## rubidium silver chloride (RbAg2Cl3) (space group #71), (100) surface, 8.5 Å thick
LDA results
ionization energy: 5.60 eV

## rhombohedral CdSnO3, Hf at the Sn position (Hf(Sn)), 1 of 8 replaced
BLYP results
remark: doubtful: it includes the strain energy of another functional's geometry
substitution energy: -6.48 eV

## Sc4SbTeS3 (space group #8)
PBEsol results
formation energy: -1.61 eV per atom

## LiZrPtGa intermetallic (space group #216), (110) surface, 11.1 Å thick
PBEsol results
surface energy: 1.83 J/m²

## Au4InSnSb2 (space group I4/mmm), (100) surface, 11.3 Å film
optB88-vdW results
work function: 4.77 eV

## Sn2S3Te (space group #1), neutral missing S atom (V(S)) (site 2 of 6), 24 atoms per supercell
rVV10 results
density of states within about 0.4 eV of the Fermi level: 0.259 states/eV per atom

## Cd2HgTe3, (010) film, about 14 Å thick ({110} on the underlying cubic axes)
HSE06 results
ionization energy: 5.48 eV

## Ag5In2Sn (space group Pmmm)
r²SCAN results
lattice constant a: 4.220 Å
lattice constant b: 4.294 Å
lattice constant c: 8.682 Å

## InAg intermetallic (space group #51)
HSE03 results
volume: 20.8 Å³ per atom

## UTcC2 (space group Pnma)
r²SCAN results
volume: 12.1 Å³ per atom

## Zr3Co2Cu intermetallic (space group #123)
EAM (force field) results
elastic constant C44: 74.09 GPa
Poisson's ratio (Hill average): 0.346
longitudinal speed of sound in a polycrystal: 4.850 km/s
transverse speed of sound in a polycrystal: 2.355 km/s
elastic Debye temperature: 311.8 K

## FeIr8 intermetallic (space group #139), (110) surface, 11.4 Å thick
r²SCAN results
magnetic moment: 0.30 μB per atom

## beryllium cadmium zinc sulfide (BeCdZn2S4) (space group #160)
HSE06 results
computed widest gap near the Fermi level: 2.873 eV
computed gap between filled and empty levels: 2.873 eV

## zirconium niobium aluminum carbide (ZrNbAlC) (space group #187), (11-20) surface, 7.9 Å thick
HSE06 results
work function: 3.16 eV

## CoAsTe (space group P213)
MACE-MPA-0 (machine-learned potential) results
volume: 18.5 Å³ per atom

## cadmium indium selenide (CdIn2Se4) (space group #141), Sn at the In position (Sn(In)), 1 of 8 replaced
r²SCAN results
computed widest gap near the Fermi level: 0.390 eV
computed gap between filled and empty levels: 0.000 eV
experiment: undoped CdIn2Se4 (P-42m): band gap 1.55 eV (photocurrent spectral response in a photoelectrochemical cell)